Calculations on tetragonal ordered CsSnCl₁.₅Br₁.₅ (space group P4mm, no. 99) ((110) plane strained biaxially by +1.6%, remaining dimensions unchanged) with PBEsol yield a calculated band gap of 0.90 eV. In the lab, unstrained CsSnCl1.5Br1.5 (alloy, Pm-3m) shows a band gap of 2.26 eV (diffuse reflectance).
Calculations on hexagonal AlB₃N₄ (space group P6̄m2, no. 187) with optB86b-vdW yield a volume of 10.7 Å³ per atom.
Calculations on thortveitite-type magnesium pyroarsenate ((001) biaxial strain, ε = +1%) with SevenNet-0 (machine-learned potential) yield a strain energy of 1.014 meV/atom and a mean in-plane stress (negative in compression) of 1.302 GPa.
Calculations on hexagonal Mn₂CoAuGe₂ (manganese cobalt gold germanide) (space group P6̄m2, no. 187) with MACE-MPA-0 (machine-learned potential) (remark: not the ground state) yield an E_form of 0.00 eV atom⁻¹.
Calculations on Ga3AlAs3Sb (space group Pm) with GFN1-xTB (tight binding) yield a Hill shear modulus of 23.08 GPa, a Hill-averaged Young's modulus of 61.14 GPa, a Poisson's ratio (Voigt–Reuss–Hill average) of 0.325, an empirically predicted hardness H_V of 3.485 GPa, a v_L (polycrystal) of 4.251 km s⁻¹ and a S-wave velocity of the polycrystalline material of 2.167 km s⁻¹.
With SevenNet-0 (machine-learned potential), we obtain for orthorhombic vanadium pentoxide (space group Pmmn, no. 59) ((100) plane strained biaxially by +3%, remaining dimensions unchanged) (remark: doubtful: it relaxed to a cell whose proportions differ from the given one's by over 8%) a strain energy of 7.258 meV/atom and a mean in-plane stress (negative in compression) of 2.587 GPa.
Calculations on rhombohedral ordered Hf₀.₄Zr₀.₆O₂ (space group R3̄m, no. 166) with SevenNet-l3i5+D3(BJ) (machine-learned potential) yield an elastic constant C44 of 136.2 GPa, a Poisson's ratio (Voigt–Reuss–Hill average) of 0.323, a v_L (polycrystal) of 6.846 km s⁻¹, a S-wave velocity of the polycrystalline material of 3.500 km s⁻¹ and a Debye characteristic temperature from elastic data of 524.8 K.
Calculations on trigonal Sc₂AlN₃ (scandium aluminum nitride) (space group P3̄m1, no. 164) (uniaxial [0001] strain of +2.4%, laterally clamped) with PBE yield a ⟨d_NN⟩ of 2.191 Å, a smallest first-neighbour distance of aluminum of 2.136 Å and a distance from Al to its farthest first-shell neighbor of 2.136 Å.
Calculations on monoclinic Cs₄PbSnSe₆ (cesium lead tin selenide) (space group Cm, no. 8) ((001) biaxial strain, ε = +3%) with PBE yield a calculated smallest direct gap of 1.104 eV.
Calculations on hexagonal MnFeSi (manganese iron silicide) (space group P6₃/mmc, no. 194) with r²SCAN yield a magnetic moment of 1.40 μ_B/atom.
Calculations on rhombohedral ordered Sc₀.₅In₀.₅N (space group R3̄m, no. 166) with GLLB-SC yield a calculated smallest direct gap of 3.630 eV.
With r²SCAN, we obtain for rhombohedral ordered LiTa₀.₅Nb₀.₅O₃ (space group R3, no. 146) ((0001) biaxial strain, ε = +1.6%) a lattice parameter a of 5.215 Å, a lattice parameter c of 13.72 Å, a density of 5.916 g/cc, a ⟨d_NN⟩ of 1.940 Å, a smallest first-neighbour distance of oxygen of 1.898 Å and a distance from O to its farthest first-shell neighbor of 2.292 Å.
With PBEsol, we obtain for tetragonal ordered KTa₀.₅Nb₀.₅O₃ (space group P4/mmm, no. 123) (remark: without LO-TO splitting) a highest optical phonon frequency at Γ of 820 1/cm.
Calculations on tetragonal intermetallic CrFeHgZn (space group P4mm, no. 99) with PBEsol (remark: not the ground state) yield an E_form of 0.39 eV atom⁻¹.
With PBEsol, we obtain for tetragonal ordered Ba₀.₅Ca₀.₅TiO₃ (space group P4/mmm, no. 123) ((001) biaxial strain, ε = +0.5%) an out-of-plane strain ε_⊥ for the (001) orientation of -0.303 %.
Calculations on CsCl-type SiRu (space group Pm3̄m, no. 221) with PBEsol yield a D(E) averaged from about 0.2 eV below to about 0.2 eV above E_F of 0.116 states/eV per atom.
Calculations on ZrSi2O6 (space group C222) (-4.5% biaxial strain in the (100) plane) with PBEsol yield a lattice parameter a of 5.413 Å, a b-axis lattice constant of 9.473 Å, a lattice parameter c of 5.740 Å, a density of 2.746 g/cc, a ⟨d_NN⟩ of 1.648 Å and a smallest first-neighbour distance of silicon of 1.611 Å.
Calculations on orthorhombic intermetallic Li₃Ag₃Sn₂ (space group Pmm2, no. 25) ((001) biaxial strain, ε = -2%) with PBEsol yield a D(E) averaged from about 0.2 eV below to about 0.2 eV above E_F of 0.263 states/eV per atom, a strain energy of 4.715 meV/atom and a mean in-plane stress (negative in compression) of -2.155 GPa.
Calculations on monoclinic SnPtS₄ (tin platinum sulfide) (space group P2/m, no. 10) ((100) biaxial strain, ε = +2%) with MACE-MPA-0+D3(BJ) (machine-learned potential) yield a volume of 20.6 Å³ per atom.
Calculations on bennesherite (Ba₂FeSi₂O₇) with PBE+U yield a volume of 15.9 Å³ per atom.
With PBEsol, we obtain for orthorhombic HgZnPI (space group Pmm2, no. 25) ((001) biaxial strain, ε = +1%) an electron effective mass m* of 0.15 m0.
With LDA, we obtain for orthorhombic SnPbSeTe (space group Pmn2₁, no. 31) (remark: doubtful: it includes the strain energy of another functional's geometry) an E_form of -0.32 eV atom⁻¹.
Calculations on rhombohedral ordered In₀.₅Al₀.₅As₀.₅Sb₀.₅ (space group R3m, no. 160) with PBEsol yield a density of 4.923 g/cc, a ⟨d_NN⟩ of 2.611 Å, a lattice parameter a of 4.306 Å, a lattice parameter c of 21.33 Å and an average of the 4 shortest interatomic distances from the In site of 2.712 Å.
With PET-OMat-S (machine-learned potential), we obtain for cubic K₂WO₄ (potassium tungstate) (space group Fd3̄m, no. 227) (remark: without LO-TO splitting) a highest optical phonon frequency at Γ of 869 1/cm. In experiments on K2WO4 (C2/m), the highest zone-centre phonon is 927 cm⁻¹ (powder, Raman spectroscopy).